Simulation summary

At the DFT-HSE06 level, SrPbZn2O2S2 [P3m1] (-2.4% uniaxial strain along [11-20]) shows a computed band gap Eg of 3.33 eV. At the optPBE-vdW level, Ir3Ge4 [R-3m] shows a density of electronic states g(E) within roughly 0.2 eV on either side of the Fermi level of 0.400 states/eV per atom. At the DFT-r2SCAN level, LaY2Sc3O9 [Cm] (on the lattice of LaY2Lu3O9) shows an electron band mass of 1.20 m_e. According to DFT-PBEsol, Fe2Ni5Pd5 [Pmm2] (Pmm2 order with 38% unlike pairs) has a density of electronic states g(E) within roughly 0.4 eV on either side of the Fermi level of 1.017 states/eV per atom, a degree of spin polarisation around EF of -57.07 %, a largest on-site spin moment of 3.094 Bohr magnetons and a ΔE relative to the Pmmm ordered structure (67% unlike pairs) of 9.461 meV/atom. According to DFT-HSE06, In3NP2 [P3m1] (+1.6% biaxial strain in the (0001) plane, other dimensions held) has a computed band gap Eg of 0.00 eV. At the r²SCAN+D3(BJ) level, Au2HgSiSSe3 [Cm] shows a computed smallest valence-to-conduction band gap at the same k-point of 1.040 eV. At the DFT-r2SCAN level, NbTa3C2 [C2/m] shows a volume per atom of 13.9 Å^3/atom. According to SCAN0, SiBi4Se7 [P-3m1] has a computed smallest valence-to-conduction band gap at the same k-point of 1.494 eV. At the DFT-r2SCAN level, Mn2AlB2 MAB phase [Cmmm] (+1.2% biaxial strain in the (001) plane) shows a longest B bond length in the first coordination shell of 1.757 Å and an out-of-plane strain ε⊥ for the (001) orientation of -0.452 %. According to PET-OMat-S (machine-learned potential), Ga4AlInN6 [Cmmm] (remark: without LO-TO splitting) has an ω_max(Γ) of 658 cm^-1. At the AM05 level, SiGe7 [P-4m2] (-1.5% uniaxial strain along [001]) shows a volume per atom of 22.6 Å^3/atom. According to r²SCAN+D3(BJ), C3H7PO2 [P-1] (at 1 GPa) (remark: doubtful) has an electron band mass of 4.52 m_e. At the DFT (LDA) level, Ag8Ni [I4/mmm] shows a formation energy from the elements of 0.07 eV/atom. According to optB88-vdW, WMo2Te6 [C2/m] (+2.4% biaxial strain in the (001) plane) (remark: doubtful: the average over energy may be far from the value at the Fermi level itself, and can even change the other way) has a density of electronic states g(E) within roughly 0.2 eV on either side of the Fermi level of 0.590 states/eV per atom. According to DFT-HSE06, CaPt2ZnGe [P4/nmm] has a density of electronic states g(E) within roughly 0.2 eV on either side of the Fermi level of 0.378 states/eV per atom, an elastic stiffness coefficient c11 of 129.2 GPa, an elastic stiffness coefficient c12 of 65.09 GPa, an elastic stiffness coefficient c13 of 103.2 GPa, an elastic stiffness coefficient c33 of 181.9 GPa and an elastic stiffness coefficient c44 of 41.82 GPa. According to HSE06+D3, C6H5AsO3 [P21/m] (at 1 GPa) has a computed band gap Eg of 3.11 eV. At the DFT-HSE06 level, PbPtN [P42/mmc] shows a computed band gap Eg of 0.00 eV. According to DFT-PBEsol, MgHfF6 [P-31c] has a strong optical absorption onset E_onset at 10 μm⁻¹ of 7.758 eV, a reflectance at 589 nm of 3.768 %, a 589 nm refractive index of 1.482, an extinction coefficient at 589 nm of 0.000, a 193 nm refractive index of 1.672 and an extinction coefficient at 193 nm of 0.000. According to r²SCAN+rVV10, Ta2GaCl6 [C2/m] (-1% biaxial strain in the (001) plane) has a lattice constant a of 12.64 Å, a unit-cell parameter b of 3.288 Å, a c-axis lattice parameter of 10.59 Å, a density ρ of 5.231 g/cm3, a mean NN distance of 2.553 Å and a smallest first-neighbour distance of chlorine of 2.488 Å. According to DFT-PBEsol, RuFeP2 [P21/m] (-0.5% biaxial strain in the (001) plane) has a total magnetic moment per atom of 0.06 μB per atom. At the HSE06+D3 level, CH3F2NOS [P-1] (+2% biaxial strain in the (100) plane, other dimensions held) shows a mean NN distance of 1.303 Å, a smallest first-neighbour distance of nitrogen of 1.447 Å and a longest N bond length in the first coordination shell of 1.456 Å. According to BEEF-vdW, C5H10N2NiO8 [P-1] (at 4 GPa) has a largest on-site spin moment of 1.619 Bohr magnetons. At the HISS level, C4H6N4O3Se2 [P-1] (remark: doubtful) shows a harmonic mean of the directional hole effective masses of 5.312 m_e. At the DFT-PBEsol level, CaCd2P2 [P-3m1] (+2% biaxial strain in the (0001) plane) shows a computed band gap Eg of 0.69 eV. Experimentally, unstrained CaCd2P2 (P-3m1) has a band gap of 1.58 eV (powder, photoluminescence).